Task: estimate the GW (G₀W₀@PBE) result for Li2AgSb (space group F-43m, #216).
Answer: calculated minimum vertical band gap 0.556 eV

Task: estimate the HSE06@PBE result for GaY2BN4 (space group Pmm2, #25).
Answer: calculated minimum vertical band gap 1.271 eV

Task: estimate the GGA-PBEsol result for Cs2Ni3P2I2 (space group Fmm2, #42) (+1% biaxial strain parallel to (100), zero out-of-plane strain).
Answer: calculated minimum vertical band gap 1.355 eV

Q: What does GW (G₀W₀@PBEsol) give for AlN (space group F-43m)?
A: The calculated minimum vertical band gap is 5.597 eV.
In experiments on AlN (F-43m), the smallest direct gap is 5.93 eV (film, spectroscopic ellipsometry).